{"formula": "Al2PSb", "sg": "P-4m2", "case": "silicon at the antimony position, 1/8 substitution", "xc": "rVV10", "ΔE_sub [eV]": 0.86}
{"formula": "Cu2InGaO4", "sg": "P-3m1", "case": "Hg substituting for Ga, 1 in 4", "xc": "RPBE", "remark": "doubtful: it includes the strain energy of another functional's geometry", "ΔE_sub [eV]": 3.37}
{"formula": "IrPt2Ni5Si4", "sg": "P3m1", "case": "Ag substituting for Ni (next to 4 Ni, 3 Pt and 3 Si), 6.67% Ag", "xc": "DFT (PBE)", "density of states N(E) averaged over approximately E_F ± 0.4 eV [states/eV per atom]": 0.435}
{"formula": "magnesium metagermanate", "sg": "C2/m", "case": "(100) surface, 12.4 Å thick film", "xc": "HSE06 hybrid DFT", "calculated direct gap E_g,dir [eV]": 4.843, "experiment": "bulk MgGeO3 (Pbca): optical gap = 5.68 eV (polycrystal, 295 K, diffuse reflectance)"}
{"formula": "LaY3O6", "sg": "Cm", "case": "(010) surface, 7.3 Å thick film", "xc": "DFT (PBE)", "valence band maximum below the vacuum level [eV]": 3.97}
{"formula": "TiSnGe4Si2O16", "sg": "Pmm2", "xc": "DFT-LDA", "remark": "doubtful: it includes the strain energy of another functional's geometry", "enthalpy of formation [eV/atom]": -2.46}
{"formula": "4H-Ge", "sg": "P63/mmc", "case": "(0001) surface, 6.7 Å film, hydrogen-capped", "xc": "DFT (PBE)", "calculated bandgap [eV]": 0.60}
{"formula": "WMoSe4", "sg": "P-6m2", "case": "neutral Mo vacancy, 24-atom cell", "xc": "HSEsol", "calculated largest spacing between adjacent energy levels near the Fermi level [eV]": 0.509, "calculated highest occupied to lowest unoccupied eigenvalue gap [eV]": 0.190, "experiment": "Mo0.5W0.5Se2 (monolayer, P63/mmc): optical gap = 1.57 eV (monolayer, 300 K, photoluminescence)"}
{"formula": "GeSiN2O", "sg": "Cc", "case": "(010) surface, 11.4 Å thick film", "xc": "DFT (PBE)", "valence band maximum below the vacuum level [eV]": 6.60}
{"formula": "zirconium dichloride", "case": "sheet", "xc": "DFT (PBEsol)", "electron affinity χ [eV]": 2.96}
{"formula": "wurtzite indium antimonide", "xc": "PET-OMat-S+D3(BJ) (machine-learned potential)", "volume per atom [A^3/atom]": 35.1, "experiment": "InSb (F-43m): volume = 34.12 Å³/atom (diffraction)"}
{"formula": "wurtzite gallium phosphide", "case": "(11-20) surface, 7.8 Å thick film", "xc": "DFT (PBEsol)", "calculated direct gap E_g,dir [eV]": 1.913, "experiment": "GaP (P63mc): band gap = 2.19 eV (nanostructure, film, 10 K, photoluminescence excitation)"}